Simulation summary

crystal & symmetry & theory & result & observed \\
\hline
orthorhombic Ba$_3$InAs$_3$ & Pnma, #62 & r2SCAN+rVV10 & bulk modulus B 35 GPa & - \\
tetragonal scheelite bismuth vanadium tetraoxide & - & r2SCAN+U & cell volume per atom 12.7 Å3/atom & BiVO4 (Pbcn): volume = 13.44 Å³/atom (diffraction) \\